{"compound": "AlGa₃Rh₂Co₂", "space_group": "Pn-3m", "method": "r2SCAN meta-GGA", "largest atomic moment [μB]": 1.14, "magnetisation [T]": 0.00, "size of the spin polarisation at Fermi level [%]": 0.00, "lead of parallel spins over the best other order [meV per magnetic atom]": -98}
{"compound": "RuCu₇Bi₈O₈Se₈", "space_group": "P-4m2", "method": "r2SCAN meta-GGA", "remark": "the magnetic order is undecided", "largest atomic moment [μB]": 1.87, "magnetisation [T]": 0.06}
{"compound": "Heusler AlVCo₂", "method": "r2SCAN meta-GGA", "largest atomic moment [μB]": 1.12, "magnetisation [T]": 0.50, "size of the spin polarisation at Fermi level [%]": 100, "lead of parallel spins over the best other order [meV per magnetic atom]": 106, "experiment": "ordered moment 0.92 μB (for Co), saturation moment per atom 0.4875 μB"}
{"compound": "AlMn₂CuO₆", "space_group": "P-1", "method": "r2SCAN+U", "remark": "the magnetic order is undecided", "largest atomic moment [μB]": 3.27, "magnetisation [T]": 0.00, "lead of parallel spins over the best other order [meV per magnetic atom]": 0.0}
{"compound": "AgCd₃₀CmTe₂₄S₈", "space_group": "Cm", "method": "r2SCAN+rVV10", "remark": "the magnetic order is undecided", "largest atomic moment [μB]": 6.69, "magnetisation [T]": 0.04, "lead of parallel spins over the best other order [meV per magnetic atom]": 0.0}
{"compound": "MoIn₂₃As₇Te₂₄Se", "space_group": "Cm", "method": "r2SCAN+rVV10", "remark": "the magnetic order is undecided", "largest atomic moment [μB]": 2.50, "magnetisation [T]": 0.02, "lead of parallel spins over the best other order [meV per magnetic atom]": 0.0}
{"compound": "MoTa₃S₈", "space_group": "P6₃/mmc", "method": "r2SCAN+rVV10", "remark": "the magnetic order is undecided", "largest atomic moment [μB]": 0.23, "magnetisation [T]": 0.00, "size of the spin polarisation at Fermi level [%]": 0.00}
{"compound": "MoGa₁₅N₁₆", "space_group": "Cm", "method": "r2SCAN meta-GGA", "remark": "the magnetic order is undecided", "largest atomic moment [μB]": 0.59, "magnetisation [T]": 0.00}
{"compound": "NiFe₃Ge₆", "space_group": "P-4c2", "method": "r2SCAN meta-GGA", "largest atomic moment [μB]": 1.83, "magnetisation [T]": 0.16, "size of the spin polarisation at Fermi level [%]": 99}
{"compound": "VRuPd", "space_group": "P4/nmm", "method": "r2SCAN meta-GGA", "largest atomic moment [μB]": 0.88, "magnetisation [T]": 0.00, "size of the spin polarisation at Fermi level [%]": 0.00, "lead of parallel spins over the best other order [meV per magnetic atom]": -13}
{"compound": "V₇Te₁₀", "space_group": "P-1", "method": "r2SCAN+rVV10", "largest atomic moment [μB]": 2.17, "magnetisation [T]": 0.42, "size of the spin polarisation at Fermi level [%]": 92, "lead of parallel spins over the best other order [meV per magnetic atom]": 13}
{"compound": "Re₂WRuNi₂O₁₁F", "space_group": "P-1", "method": "r2SCAN meta-GGA", "largest atomic moment [μB]": 1.59, "magnetisation [T]": 0.00, "lead of parallel spins over the best other order [meV per magnetic atom]": -11}
{"compound": "NiHfW3O12", "space_group": "R-3", "method": "r2SCANh", "remark": "the magnetic order is undecided", "largest atomic moment [μB]": 1.73, "magnetisation [T]": 0.07, "lead of parallel spins over the best other order [meV per magnetic atom]": 0.0}
{"compound": "Mn₈Mg₄Ba₅K₂As₁₂", "space_group": "I4/mmm", "method": "r2SCAN+rVV10", "largest atomic moment [μB]": 3.98, "magnetisation [T]": 0.00, "lead of parallel spins over the best other order [meV per magnetic atom]": -427}
{"compound": "Th₁₆CoNi₁₄CuN₃₂", "space_group": "I4/m", "method": "r2SCAN meta-GGA", "remark": "the magnetic order is undecided", "largest atomic moment [μB]": 1.38, "magnetisation [T]": 0.03, "size of the spin polarisation at Fermi level [%]": 36, "lead of parallel spins over the best other order [meV per magnetic atom]": -3}
{"compound": "AgTi6V3NS17", "space_group": "Cm", "method": "r2SCAN meta-GGA", "remark": "the magnetic order is undecided", "largest atomic moment [μB]": 1.22, "magnetisation [T]": 0.06, "size of the spin polarisation at Fermi level [%]": 94, "lead of parallel spins over the best other order [meV per magnetic atom]": 1}
{"compound": "hollandite Ru₆BaO₁₂", "space_group": "P4/n", "method": "r2SCAN meta-GGA", "largest atomic moment [μB]": 0.76, "magnetisation [T]": 0.00, "size of the spin polarisation at Fermi level [%]": 0.00}
{"compound": "V₇TiO₁₆", "space_group": "Pm", "method": "r2SCAN meta-GGA", "largest atomic moment [μB]": 0.82, "magnetisation [T]": 0.30, "size of the spin polarisation at Fermi level [%]": 100, "lead of parallel spins over the best other order [meV per magnetic atom]": 7}
{"compound": "(VO)2P2O7", "space_group": "Pbcn", "method": "r2SCAN+U", "largest atomic moment [μB]": 0.73, "magnetisation [T]": 0.00, "lead of parallel spins over the best other order [meV per magnetic atom]": -5}
{"compound": "UAl2Si", "space_group": "P4/mmm", "method": "r2SCAN meta-GGA", "largest atomic moment [μB]": 1.99, "magnetisation [T]": 0.00, "size of the spin polarisation at Fermi level [%]": 0.00, "lead of parallel spins over the best other order [meV per magnetic atom]": -131}
{"compound": "VTi₂HfO₆", "space_group": "R3", "method": "r2SCAN meta-GGA", "remark": "the magnetic order is undecided", "largest atomic moment [μB]": 1.96, "magnetisation [T]": 0.11, "size of the spin polarisation at Fermi level [%]": 100, "lead of parallel spins over the best other order [meV per magnetic atom]": 3}
{"compound": "Ta₄Se₉", "space_group": "R3m", "method": "r2SCAN+rVV10", "remark": "the magnetic order is undecided", "largest atomic moment [μB]": 0.12, "magnetisation [T]": 0.02, "size of the spin polarisation at Fermi level [%]": 36}
{"compound": "InCoSc₂", "space_group": "Fm-3m", "method": "r2SCAN meta-GGA", "largest atomic moment [μB]": 1.79, "magnetisation [T]": 0.00, "size of the spin polarisation at Fermi level [%]": 0.00, "lead of parallel spins over the best other order [meV per magnetic atom]": -19}
{"compound": "rutile-type CrO₂", "method": "r2SCAN meta-GGA", "largest atomic moment [μB]": 1.83, "magnetisation [T]": 0.83, "size of the spin polarisation at Fermi level [%]": 100, "lead of parallel spins over the best other order [meV per magnetic atom]": 49, "experiment": "saturation magnetisation 0.647 T (298 K)"}
{"compound": "Pt₆VMg", "space_group": "Fm-3m", "method": "r2SCAN meta-GGA", "largest atomic moment [μB]": 1.35, "magnetisation [T]": 0.06, "size of the spin polarisation at Fermi level [%]": 32, "lead of parallel spins over the best other order [meV per magnetic atom]": 60}
{"compound": "Fe14Ni5Ge10", "space_group": "Amm2", "method": "r2SCAN meta-GGA", "remark": "the magnetic order is undecided", "largest atomic moment [μB]": 2.83, "magnetisation [T]": 0.50, "size of the spin polarisation at Fermi level [%]": 13, "lead of parallel spins over the best other order [meV per magnetic atom]": -1}
{"compound": "FeMn₄Sb₄", "space_group": "C2/m", "method": "r2SCAN meta-GGA", "largest atomic moment [μB]": 3.79, "magnetisation [T]": 0.00, "size of the spin polarisation at Fermi level [%]": 0.00, "lead of parallel spins over the best other order [meV per magnetic atom]": -23}
{"compound": "Ga₂CoLa₃", "space_group": "P4/mmm", "method": "r2SCAN meta-GGA", "largest atomic moment [μB]": 1.63, "magnetisation [T]": 0.00, "size of the spin polarisation at Fermi level [%]": 0.00, "lead of parallel spins over the best other order [meV per magnetic atom]": -27}
{"compound": "Ti5C3N", "space_group": "R3m", "method": "r2SCAN meta-GGA", "remark": "the magnetic order is undecided", "largest atomic moment [μB]": 0.28, "magnetisation [T]": 0.13, "size of the spin polarisation at Fermi level [%]": 41, "lead of parallel spins over the best other order [meV per magnetic atom]": 0.0}
{"compound": "InMn₂N", "space_group": "R-3m", "method": "r2SCAN meta-GGA", "largest atomic moment [μB]": 3.45, "magnetisation [T]": 0.00, "size of the spin polarisation at Fermi level [%]": 0.00, "lead of parallel spins over the best other order [meV per magnetic atom]": -292}
{"compound": "Co₅Mn₂Si₁₂", "space_group": "I4/mmm", "method": "r2SCAN meta-GGA", "largest atomic moment [μB]": 2.43, "magnetisation [T]": 0.00, "size of the spin polarisation at Fermi level [%]": 0.00, "lead of parallel spins over the best other order [meV per magnetic atom]": -6}
{"compound": "SnFePa", "space_group": "F-43m", "method": "r2SCAN meta-GGA", "largest atomic moment [μB]": 1.74, "magnetisation [T]": 0.18, "size of the spin polarisation at Fermi level [%]": 100, "lead of parallel spins over the best other order [meV per magnetic atom]": 6}